First-principles data

rhombohedral Al3FeTaZr (space group #160) by PBEsol -> cell volume per atom 15.5 Å^3/atom
rhombohedral CdHg3S5Zn (space group #160), under an applied pressure of 2 GPa by PBEsol -> cell volume per atom 23.2 Å^3/atom
VIr2Zn (space group P4/mmm), +1% biaxial strain in the (001) plane by r2SCAN -> cell volume per atom 13.8 Å^3/atom
tetragonal AlRuTi (space group #107) by PET-OMat-S (machine-learned potential) -> cell volume per atom 14.9 Å^3/atom
GaBiS2 (space group P2/c) by LDA -> cell volume per atom 21.8 Å^3/atom
trigonal As3In4N (space group #156), under an applied pressure of 4.5 GPa by LDA -> cell volume per atom 22.9 Å^3/atom
cubic As3Ga4P (space group #215) by PET-OMAD-S (machine-learned potential) -> cell volume per atom 22.0 Å^3/atom
hexagonal AlGaPd2Zn4 (space group #187) by PBEsol -> cell volume per atom 15.2 Å^3/atom
tetragonal Au4BiIn2Sb2Sn3 (space group #121) by r2SCAN -> cell volume per atom 25.8 Å^3/atom
hexagonal Nb2Ti (space group #194) by vdW-DF-cx -> cell volume per atom 17.4 Å^3/atom
trigonal OsTi2 (space group #164) by r2SCAN-L -> cell volume per atom 15.5 Å^3/atom
orthorhombic Al2Ru (space group #70) by PBEsol -> cell volume per atom 13.7 Å^3/atom
triclinic BaLaNbO6Zn (space group #1) by SevenNet-0 (machine-learned potential) -> cell volume per atom 13.8 Å^3/atom
monoclinic RhTa5 (space group #12) by r2SCAN -> cell volume per atom 17.2 Å^3/atom
hexagonal B6Nb2Zn (space group #191) by HSE06 -> cell volume per atom 9.1 Å^3/atom
L12 Pd3Ti (space group #221), +2% biaxial strain parallel to (001) by WC -> cell volume per atom 14.7 Å^3/atom [experimental value: unstrained Pd3Ti (Pm-3m): volume 13.94 Å³/atom (diffraction)]